Computed values

With DFT-PBEsol, we obtain for InAlP2 (I-42d) a computed band gap Eg of 1.6 eV. Experimentally, In0.5Al0.5P (zincblende random alloy, F-43m) has a smallest direct gap of 2.6 eV (film, low-temperature optical absorption).

With HISS+SOC, we obtain for a (010)-oriented TiTa2Mo surface (Immm) (9.2 Å thick film) a computed band gap Eg of 0.0 eV.